Computed values

| Crystal | Space group | System | measured | Method | Remark | Result |
|---|---|---|---|---|---|---|
| Be3ZnSe4 | P-43m | Cu incorporated on the Zn sublattice (CuZn) | - | r²SCAN, against HSE06's band edges | - | acceptor level above the VBM 1.43 eV; ionization energy of the deepest defect level, measured from the nearer band edge 1.43 eV |
| ReFeMn2O6 | P2_1/c | - | - | r²SCAN+U | - | atomic volume 10.8 Å³/atom |
| Pt5Ge | C2/m | interstitial F atom (F_{i}) | - | LDA | with one Pt atom pushed out of its site | interstitial fluorine binding energy -0.99 eV; lattice volume expansion due to a single fluorine interstitial 15.3 Å3 |
| Co2AlO4 | Imma | - | - | r2SCAN | - | atomic volume 9.4 Å³/atom |
| Pd4W | R-3m | - | - | r²SCAN+rVV10 | - | shear modulus μ 35 GPa; modulus of elasticity 99 GPa |
| Nb5Ge3B | P6_3/mcm | - | - | r2SCAN | - | mass per unit volume 8.33 g/cm^3; energy relative to competing phases -9 meV atom⁻¹; cohesive energy (E_coh) 6.19 eV/atom; electronic DOS g(EF) 0.49 per eV per atom |
| cubic Laves phase LaAl2 | Fd-3m | - | - | r²SCAN+rVV10 | - | atomic volume 22.2 Å³/atom |
| RhAgS2 | P2_1/m | - | - | r2SCAN | - | electronic part of the relative permittivity at the r²SCAN level 12.05 |
| MgZn2Se3 | Cc | (010) surface | - | the study of adsorption in HSE06 (starting from r²SCAN's structures) | - | HSE06 adsorption energy of CO -0.40 eV |
| SnZrSe4 | Imm2 | - | - | r2SCAN | - | enthalpy of formation -0.95 eV/atom |
| IrVO5 | C2/c | - | - | r²SCAN+U | - | bulk modulus B0 66 GPa |
| TaGa16La7O36 | P1 | - | - | r2SCAN | - | atomic volume 12.8 Å³/atom |
| cubic Sc2O3 | Ia-3 | (111) surface | - | r2SCAN | on (111), next to O and Sc | energy barrier for dissociating gaseous H2 on the surface (r²SCAN) 0.46 eV; dissociation barrier of adsorbed H2 (r2SCAN) 0.57 eV; H2 dissociation TS energy (r2SCAN) 0.46 eV |
| inverse trirutile WCr2O6 | P4_2/mnm | (110) surface plane, against: TiO2 | - | band alignment (HSE06, as a correction to r²SCAN+rVV10) | - | E_CBM − E_CBM(rutile TiO2) at the HSE06 level -0.21 eV; energy barrier for hole transfer from rutile-phase TiO2 calculated with HSE06 -0.38 eV; min(CBO, VBO) with respect to rutile TiO2 (HSE06) -0.38 eV |
| GdZnIn | P63/mmc | (10-13) surface | - | r2SCAN | - | surface formation energy 1.08 J m⁻² |
| ZrNiGe2 | Pbam | (010) surface, no spin | - | r2SCAN | - | WF 4.24 eV |
| Rh5Ti4Ca | P4/mmm | - | - | r2SCAN | - | atomic volume 15.9 Å³/atom |
| Sn4CuPt2 | R-3m | - | - | r²SCAN+rVV10 | - | shear modulus μ 36 GPa; modulus of elasticity 97 GPa |
| Mo2PbTl2O8 | R-3m | (0001) surface plane | - | band alignment (HSE06, as a correction to r²SCAN+rVV10) | the crystal distorts in a learned potential | minimum band offset relative to GaAs (HSE06) 0.73 eV; Ev(GaAs) − Ev (HSE06, lowest-energy facet) 0.73 eV; conduction-band discontinuity with respect to GaAs (HSE06 hybrid functional, lowest-energy surface) 2.00 eV |
| platinum silicide (PtSi) | P4/nmm | - | PtSi (Pnma): formation enthalpy = -120 kJ/mol (298.15 K) | r2SCAN | - | enthalpy of formation -0.62 eV/atom |
| LaNi2Al5 | Immm | - | - | r2SCAN | - | atomic volume 17.0 Å³/atom |
| In2AgZr | P4/mmm | - | - | r²SCAN, Reuss's bound at 300 K | - | r2SCAN-calculated K_Reuss at room temperature 90.7 GPa |
| TcIn7Ag8Te8Se8 | C2 | - | - | HSEsol | - | mass per unit volume 6.04 g/cm^3; energy relative to competing phases 87 meV atom⁻¹ |
| LiGdTe2 | R-3m | - | - | r²SCAN+rVV10 | - | enthalpy of formation -1.50 eV/atom |
| Al2Ru3La5 | I2_13 | non-spin-polarized | - | r2SCAN | - | enthalpy of formation -0.47 eV/atom |
| GaCu2BSe4 | I-4 | - | - | HSEsol | - | enthalpy of formation -0.44 eV/atom |
| α-gallium(III) oxide | - | (10-17) surface plane | - | r2SCAN | - | surface formation energy 1.49 J m⁻² |
| PbCaTe2 | R-3m | - | - | r2SCAN | - | vertical energy spacing from the valence band edge to the next band below 0.67 eV |
| CuCoZr4 | I422 | (332) surface plane | - | r2SCAN | - | surface formation energy 1.80 J m⁻² |
| HfNi6Si4 | R-3m | (11-23) surface, no spin | - | PBEsol | - | surface formation energy 2.08 J m⁻² |
| NiAs-type titanium(II) sulfide | - | interstitial Al atom (Al_{i}) | - | PBEsol | - | interstitial aluminum binding energy -4.77 eV; insertion voltage for a single Al atom -1.59 V; lattice volume expansion due to a single aluminum interstitial 18.1 Å3; change in total magnetization of the cell upon insertion of one Al atom 0.00 μ_B |
| BaCu2GeS4 | P3121 | - | band gap = 2.47 eV (powder) | HSE06 | - | calculated smallest direct gap 2.45 eV |